Simulation summary

ordered AgCl0.25I0.75 in P3m1 / DFT-r2SCAN / conduction-band effective mass: 0.27 m0
Ga3Nb3N8 in Pm, +2% biaxial strain in the (100) plane / DFT-PBE / average volume per atom: 14.6 Å^3/atom
LuZrPtAu3 in Cm, at 4 GPa / DFT-PBE / average volume per atom: 18.8 Å^3/atom
wurtzite AlN in P63mc / DFT-PBEsol / heat of formation: -1.50 eV atom⁻¹ [observed: formation enthalpy = -1.701 eV/atom (hexagonal)]
Ti2PdCoSi4 in Pm / DFT-PBEsol / heat of formation: -0.54 eV atom⁻¹
ordered GaP0.5As0.5 in Cmm2 / DFT-PBEsol / longest As bond length in the first coordination shell: 2.446 angstrom
cubic perovskite PbSnO3 in Pm-3m / GW (G₀W₀@PBEsol) / theoretical Eg (direct): 3.223 eV [observed: PbSnO3 (Fd-3m): band gap = 2.8 eV (powder, UV-vis diffuse reflectance)]
TaNbO5 in P21/m, +1.2% uniaxial strain along [010] / DFT-PBE / longest O bond length in the first coordination shell: 2.174 angstrom / avg. transverse strain εT: -0.112 %
stishovite (SiO2) in P42/mnm, at 4 GPa / DFT-PBEsol / theoretical Eg (direct): 5.527 eV [observed: SiO2 (P42/mnm) at ambient pressure: optical gap = 8.75 eV (single crystal, 290 K, optical absorption threshold)]
NbCoAl2 in P4/mmm / PET-OMat-S (machine-learned potential) / average volume per atom: 14.6 Å^3/atom
Hf2VRu in P4/mmm / DFT-PBEsol / heat of formation: -0.30 eV atom⁻¹
NiPt6Ga in P4/mmm / SevenNet-0 (machine-learned potential) / average volume per atom: 15.0 Å^3/atom
ordered Zr0.5Ti0.5Si in P21/m / PET-OMat-S (machine-learned potential) / bulk modulus B: 141 GPa
ordered W0.75Mo0.25S2 in P-6m2, -0.75% biaxial strain in the (0001) plane / rev-vdW-DF2 / theoretical Eg (direct): 1.603 eV [observed: W0.75Mo0.25S2 (alloy, P63/mmc): optical gap = 1.9 eV (1 layer, reflectance contrast at room temperature)]
ordered In0.75Ga0.25Se0.5S0.5 in R3m / PBEsol+D3(BJ) / directionally averaged hole effective mass (harmonic mean): 0.260 m0
2H-SiC in P63mc, -0.5% uniaxial strain along [11-20] / GFN1-xTB (tight binding) / average volume per atom: 11.3 Å^3/atom [observed: unstrained SiC (P63mc): volume = 10.34 Å³/atom (diffraction)]